First-principles data

crystal; symmetry; system; theory; remark; result; experimental value
cubic AlSb; -; -; PET-MAD-S 1.6 (machine-learned potential); -; bulk elastic modulus 51 GPa; bulk modulus 58.17 GPa
ScSb3Se4Te2; P1, No. 1; neutral antimony vacancy defect (Vac_Sb) (site 2 of 3), 30-atom cell, from the pure elements; OFR2; doubtful: it includes the strain energy of another functional's geometry; defect formation enthalpy ΔH_f 2.2 eV; -
In3SbTe6; Pm, No. 6; -; DFT (LDA); -; "density of electronic states g(E) within roughly 0.4 eV on either side of the Fermi level 0.342 states/eV per atom; formation energy referenced to the R-3m phases of In2Te3 and Sb2Te3 -0.336 meV per atom"; -
TaAlCa2O6; P21/c, No. 14; (010) surface plane, 10.8 Å film; DFT-PBEsol; -; calculated band-gap energy 3.5 eV; -
W2Mo13; P-1; (010) surface, 12.8 Å film; hybrid DFT (HSE06); doubtful: a label or description may not fit the structure that was computed; work function 4.1 eV; -
Ir3Ru2NiBa3As6; F222, No. 22; -; BEEF-vdW; -; calculated band-gap energy 0.0 eV; -
CaF2-type platinum dialuminide; -; Bi substitutional on Al, 1 out of 16; r2SCAN+rVV10; doubtful: it includes the strain energy of another functional's geometry; substitutional energy 2.0 eV; -
Ra2ZnBi2; Ibam; -; DFT-PBEsol; -; enthalpy of formation -0.7 eV/atom; -
AgNiPt4; P4/mmm, No. 123; -; DFT (r2SCAN); doubtful: it includes the strain energy of another functional's geometry; enthalpy of formation -0.1 eV/atom; -
VTiHf2N4; R-3m, No. 166; oxygen dopant on a nitrogen site (O_N) (next to 3 Hf and 3 V), 6.25% O; DFT-PBEsol; -; "density of electronic states g(E) within roughly 0.4 eV on either side of the Fermi level 0.401 states/eV per atom; net μ_spin per cell 0.088 μ_B; spin polarization around the Fermi energy -3.55 %"; -
Ga4PtIr3; P4/mmm, No. 123; -; hybrid DFT (HSE06); -; density of electronic states g(E) within roughly 0.2 eV on either side of the Fermi level 0.162 states/eV per atom; -
Cu2ScMg; P63/mmc, No. 194; (10-10) surface plane, 11.4 Å film; PET-OMat-S (machine-learned potential); -; γ_surf 1.5 J m-2; -
Ca2HfPbO6; P21/c; (010) surface, 5.8 Å film; hybrid DFT (HSE06); -; calculated min. direct gap 3.356 eV; -
MoTiSiC3; P3m1, No. 156; neutral carbon-on-molybdenum antisite defect (C_Mo) (site 1 of 2), 48-atom cell, from the pure elements; hybrid DFT (HSE06); doubtful: it includes the strain energy of another functional's geometry; defect formation enthalpy ΔH_f 1.5 eV; -
VHfS4; P-3m1, No. 164; -; HSE06+D3(BJ); -; "density of electronic states g(E) within roughly 0.4 eV on either side of the Fermi level 0.058 states/eV per atom; spin polarization around the Fermi energy 64.93 %; largest single-site spin moment (m_max) 1.166 μ_B"; -
InI2; Pnna, No. 52; (001) surface plane, 5.5 Å film; hybrid DFT (HSE06); -; electron affinity 3.5 eV; -
Ca4LaY3Ir4Zn4; C2; -; DFT (r2SCAN); -; enthalpy of formation -0.5 eV/atom; -
AlCu7; R-3m, No. 166; (11-20) surface plane, 5.2 Å film; hybrid DFT (HSE06); doubtful: it includes the strain energy of another functional's geometry; γ_surf 1.4 J m-2; -
ε1-Cu3Ge; Pmmn, No. 59; (001) surface plane, 4.5 Å film; DFT (r2SCAN); doubtful; density of electronic states g(E) within roughly 0.2 eV on either side of the Fermi level 0.315 states/eV per atom; -
Ba2CuN2; I4/mmm; K substituting for Ba, 1 in 10; SCAN+rVV10; doubtful: it includes the strain energy of another functional's geometry; substitutional energy 2.2 eV; -
MoVW2S2Te5Se; P1, No. 1; -; HSE06+D3(BJ); doubtful: it includes the strain energy of another functional's geometry; enthalpy of formation -0.4 eV/atom; -
BaIrSbO6; P312; -; GAM; -; total magnetic moment per atom 0.2 Bohr magnetons per atom; -
MoTa4; R-3m, No. 166; (10-11) surface plane, 11.5 Å film; DFT (r2SCAN); -; "mean nearest-neighbour distance 2.719 Å; z_max − z_min of the slab's atomic positions 10.25 Å; shortest nearest-neighbor distance 2.633 Å"; -
D03 Fe3Ge; -; manganese dopant on a germanium site (Mn_Ge), 1 in 8; DFT (r2SCAN); -; "lattice parameter a 5.760 Å; average distance from the impurity site to the 8 nearest atoms 2.485 Å; change in average atomic volume 0.387 %"; -
Ag2YLa; Fm-3m, No. 225; (110) surface plane, 5.2 Å film; r2SCAN+SOC; doubtful: it includes the strain energy of another functional's geometry; γ_surf 0.9 J m-2; -
GaBaBO3F2; P63/m, No. 176; cadmium dopant on a gallium site (Cd_Ga), 1 in 6; DFT (r2SCAN); -; "net μ_spin per cell 1 μ_B; largest single-site spin moment (m_max) 0.155 μ_B"; -
CuSiO3; Pmma, No. 51; -; PBEsol+SOC; not the ground state; "largest single-site spin moment (m_max) 0.633 μ_B; largest single-atom μ_orb (magnitude) 0.035 μ_B"; -
Pb2SnSSe2; P-3m1; (11-20) surface, 8.5 Å film; r2SCAN+rVV10; -; electron affinity 3.4 eV; -
CoTi4; I4/m, No. 87; (100) surface plane, 3.5 Å film; HISS; -; work function 3.6 eV; -
GaInS3; P61, No. 169; iridium dopant on an indium site (Ir_In), 1 in 6; DFT-PBEsol; doubtful; calculated largest eigenvalue gap in the neighborhood of the Fermi level 0.343 eV; undoped GaInS3 (P61): band gap 2.73 eV (imaging spectroscopic ellipsometry)
Cu2AgSrSb2; P-3m1, No. 164; gallium dopant on an antimony site (Ga_Sb), 1 in 8; vdW-DF3-opt1; -; density of electronic states g(E) within roughly 0.4 eV on either side of the Fermi level 0.378 states/eV per atom; -
ReSrBa2O6; C2/m, No. 12; (010) surface plane, 6.0 Å film; MACE-MPA-0 (machine-learned potential); -; γ_surf 0.6 J m-2; -